First-principles data

Pb2BeMgP4 in I-4
functional: LDA
calculated Eg^dir: 0.200 eV

TiBa2STe2Se in Immm
functional: MS-PBEl
cell volume per atom: 31 Å³ per atom

TaTl2RbSe4 in I-42m
functional: r²SCAN
me*: 1.10 mₑ

Mg4SSe2Te in C222, C222 order
functional: r²SCAN
harmonic average of the effective mass of holes over crystal directions: 1.321 mₑ
ΔE relative to the P-4m2 configuration: -3.272 meV/atom

Ga4Nb3 in Immm
functional: mBEEF
density of states within about 0.2 eV of the Fermi energy: 0.417 states/eV per atom

C20H28I2O4 in P21/c
functional: r²SCAN+D3(BJ)
harmonic average of the effective mass of holes over crystal directions: 4.662 mₑ
Hill-averaged shear modulus GH: 4.41 GPa
Hill Young's modulus EH: 11.31 GPa
Poisson's ratio (Voigt–Reuss–Hill average): 0.281

Zr2Ba2O5 in P4/mmm
functional: LDA
cell volume per atom: 16 Å³ per atom

NbHf2AlO8 in I-4m2, -0.8% biaxial strain in the (001) plane
functional: DD-RSH-CAM
calculated Eg^dir: 5.245 eV
median ħω of optical transitions: 11.36 eV

AgCNS in C2/c, -1.5% biaxial strain in the (100) plane
functional: r²SCAN
calculated Eg^dir: 2.943 eV

Mg4SrBa3 in P4/mmm, +3% uniaxial strain along [001]
functional: GGA-PBEsol
cell volume per atom: 38 Å³ per atom

IrCs2Cl2Br4 in I4/mmm
functional: SevenNet-0 (machine-learned potential)
wavenumber of the lowest-lying optical phonon at the Brillouin zone centre (negative if imaginary): 16.47 cm⁻¹

TiTaP in Pnma
functional: PET-OMat-S (machine-learned potential)
incompressibility: 187 GPa

WHfO4 in I-4m2
functional: r²SCAN+rVV10
density of states within about 0.2 eV of the Fermi energy: 0.440 states/eV per atom

Ba2PbTeO6 in C2/m
functional: SevenNet-0 (machine-learned potential)
remark: without LO-TO splitting
top zone-centre optical mode: 608 cm⁻¹

Al6Se5S in P3m1, at 0.5 GPa
functional: PBEsol+D3(BJ)
harmonic average of the effective mass of holes over crystal directions: 0.490 mₑ

Ru2Co2GeSi in P4mm
functional: r²SCAN
density of states within about 0.2 eV of the Fermi energy: 0.745 states/eV per atom
spin polarisation near the Fermi level: -11.14 %
maximum local spin moment: 1.841 μB

CuGdSi in P63/mmc
functional: GGA-PBEsol
density of states within about 0.2 eV of the Fermi energy: 0.349 states/eV per atom
spin polarisation near the Fermi level: 53.55 %
maximum local spin moment: 6.816 μB

Hf3VNi4 in P4/mmm
functional: N12
density of states within about 0.2 eV of the Fermi energy: 1.111 states/eV per atom
spin polarisation near the Fermi level: 3.48 %
maximum local spin moment: 0.969 μB
magnetocrystalline anisotropy energy density (positive for an easy axis): 0.164 MJ/m³
orbital magnetic moment of the most magnetic element: 0.008 μB

NbTiW4CN5 in Pm
functional: HSEsol
density of states within about 0.4 eV of the Fermi energy: 0.244 states/eV per atom

Cu2CoO3 in Cmmm
functional: GGA-PBEsol
remark: not the ground state
magnetic moment: 0.5 μ_B/atom

TiAu4 in I4/m, -2% biaxial strain in the (001) plane
functional: r²SCAN
a-axis lattice constant: 6.403 Å
unit cell dimension c: 4.101 Å
theoretical density: 16.51 g/cm³
mean nearest-neighbour (NN) spacing: 2.819 Å
min. Au–1NN distance: 2.813 Å
longest Au bond length in the first coordination shell: 2.962 Å
measured: unstrained TiAu4 (I4/m): a = 6.46, c = 3.976 Å (X-ray diffraction)

Sn3Si in I-42d
functional: rVV10
density of states within about 0.2 eV of the Fermi energy: 0.505 states/eV per atom

chalcopyrite GaCuS2, -1% uniaxial strain along [110]
functional: SCAN0
calculated Eg^dir: 3.105 eV
measured: unstrained GaCuS2 (I-42d): band gap 2.33 eV

USbBi in P4/nmm, +3.6% biaxial strain in the (100) plane
functional: GGA-PBEsol
density of states within about 0.2 eV of the Fermi energy: 2.565 states/eV per atom
spin polarisation near the Fermi level: 84.83 %
maximum local spin moment: 1.966 μB
elastic strain energy: 17.58 meV/atom
half-trace of the in-plane stress tensor (compression negative): 3.035 GPa

In5N2PAs2 in Imm2
functional: HSE06
calculated band-gap energy: 0.0 eV

SnZrHf2S8 in P2/m
functional: HSE06+D3(BJ)
calculated band-gap energy: 1.2 eV

AuNaO2 in Cmcm, +1% uniaxial strain along [010]
functional: GGA-PBEsol
longest Au bond length in the first coordination shell: 2.008 Å
average transverse strain: -0.362 %

CdHgS2 in P21/m
functional: r²SCAN+rVV10
me*: 0.19 mₑ

Zr4CoN5 in I4/m
functional: r²SCAN
remark: not the ground state
density of states within about 0.2 eV of the Fermi energy: 0.225 states/eV per atom
spin polarisation near the Fermi level: 0.13 %
maximum local spin moment: 2.128 μB

AgCu2Ga in P4/mmm, on the lattice of AuCu2Ag
functional: PET-OMat-S (machine-learned potential)
Hill-averaged shear modulus GH: 23.56 GPa
Hill Young's modulus EH: 64.78 GPa
elastic stiffness constant C11: 121.0 GPa
elastic stiffness constant C12: 54.11 GPa
elastic stiffness constant C13: 83.01 GPa
elastic stiffness constant C33: 92.55 GPa

SnS2 in R-3m, at 4 GPa
functional: rev-vdW-DF2
harmonic average of the effective mass of holes over crystal directions: 0.620 mₑ

BeHg3STe3 in Pmm2
functional: LAK
remark: doubtful: so small a gap may close between the k-points
E_onset (α = 10 μm⁻¹): 1.754 eV
R(589 nm): 37.75 %
n at 589 nm: 3.762
589 nm extinction coefficient: 1.223
n at 193 nm: 1.849
193 nm extinction coefficient: 2.128